When Al1 As3 Ga1 In1 in P3m1, No. 156 (-3% equibiaxial strain in (0001)) is calculated with PBE, the energy relative to the unstrained cell is 20.55 meV/atom and the mean in-plane stress, positive in tension is -4.401 GPa.
We ran LDA on Re1 Se4 Ti1 in P-6m2, No. 187 (pressure: 1.5 GPa) and found that its net moment is 0.0 μB/atom.
When Ge2 Si2 Ti3 Zr1 in Pm, No. 6 (pressure: 8 GPa) is calculated with r2SCAN, the density of states within about 0.2 eV of the Fermi level is 0.357 states/eV per atom.
When wurtzite gallium phosphide in P6_3mc, No. 186 is calculated with GW (G0W0 from LDA), the calculated band gap is 2.1 eV. Experimentally, GaP (P63mc) has a band gap of 2.19 eV (nanostructure, film, 10 K, photoluminescence excitation).
When AlNO4 in P3121 is calculated with HSE06@PBE, the calculated smallest direct gap is 7.998 eV.
When S in P3121 (+1.5% biaxial strain in the (0001) plane) is calculated with r²SCAN+D4, the energy relative to the unstrained cell is 0.393 meV/atom and the mean in-plane stress, positive in tension is 0.239 GPa.
We ran PBEsol on Sc2O3 in R3m and found that its energy of formation is -3.5 eV/atom. When Sc2O3 (C-type (bcc), Ia-3) is measured, the formation enthalpy is -1909 kJ/mol (298.15 K).
When O6 Pb1 Sn1 Sr1 Zr1 in P4/mmm, No. 123 (pressure: 5 GPa) is calculated with SevenNet-0 (machine-learned potential), the volume is 14 Å³/atom.
We ran r2SCAN on Cd1 Mn1 Te2 in Pmn2_1, No. 31 (remark: not the ground state) and found that its largest spin moment on one atom is 4.431 μB.
We ran r2SCAN on Hf1 O4 Sn1 in Cmmm, No. 65 (-0.5% equibiaxial strain in (001)) and found that its energy relative to the unstrained cell is 0.838 meV/atom and its mean in-plane stress, positive in tension is -1.897 GPa.
We ran PBEsol on Cd2 S7 Se1 Zn6 in Cm, No. 8 (+0.75% equibiaxial strain in (010)) and found that its mean electron mass is 0.14 m_e.
When B1 La1 Pt2 in P6_222, No. 180 (+4.5% equibiaxial strain in (0001)) is calculated with r2SCAN, the density of states within about 0.4 eV of the Fermi level is 0.354 states/eV per atom.
When smithsonite (ZnCO3) in R-3c (at 5 GPa) is calculated with optB88-vdW, the calculated band gap is 3.8 eV.
When fluorite-type cobalt disilicide is calculated with PBE, the lattice constant a is 5.372 Å, the density is 4.933 g/cm³ and the mean distance to the nearest neighbour is 2.326 Å. Experiment gives it a = 5.35 Å (C1) and a density of 4.94 g/cm³ (fluorite, pycnometry).
We ran PBE on N3 Ta1 W2 in R32, No. 155 (+3% biaxial (0001) strain at constant perpendicular cell length) and found that its density of states within about 0.2 eV of the Fermi level is 0.514 states/eV per atom, its energy relative to the unstrained cell is 45.00 meV/atom and its mean in-plane stress, positive in tension is 20.97 GPa.
When norsethite BaMgC2O6 in R-3m, No. 166 (+2.25% equibiaxial strain in (10-10)) is calculated with PBE (remark: doubtful), the hole mass (harmonic mean over directions) is 1.901 m_e.
We ran r2SCAN on Ge1 Si1 W1 in Cm, No. 8 (uniaxial strain ∥ [010]: -1.5%) and found that its longest distance from Si to its first shell of neighbours is 2.736 Å and its mean transverse strain is 0.308 %.
When Nb1 O8 Ti3 in C2/m, No. 12 (+2.4% equibiaxial strain in (001)) is calculated with PBE, the net moment is 0.1 μB/atom.
When Ga1 O3 Sc1 in R-3c, No. 167 is calculated with WC, the volume is 12 Å³/atom.
We ran LDA on Ge2 Sc2 Te5 in P-3m1, No. 164 (+2% equibiaxial strain in (0001)) and found that its hole mass (harmonic mean over directions) is 0.506 m_e.
When Nb1 Re1 S2 Se2 in P-6m2, No. 187 (uniaxial strain ∥ [1-100]: +1%) is calculated with rev-vdW-DF2, the density of states within about 0.2 eV of the Fermi level is 0.739 states/eV per atom, the energy relative to the unstrained cell is 0.606 meV/atom and the uniaxial stress, positive in tension is 0.994 GPa.
We ran rev-vdW-DF2 on B2 N1 P1 in C2/m, No. 12 and found that its hole mass (harmonic mean over directions) is 0.522 m_e.
When Cs2 S2 Zn1 in Ibam, No. 72 is calculated with LDA, the energy of formation is -1.2 eV/atom.
When Nb1 P2 V1 in Imm2, No. 44 (-3% equibiaxial strain in (001)) is calculated with PBE, the lattice constant a is 3.147 Å, the lattice constant b is 3.188 Å, the lattice constant c is 11.40 Å, the density is 5.974 g/cm³, the mean distance to the nearest neighbour is 2.418 Å and the shortest distance from V to its first shell of neighbours is 2.390 Å.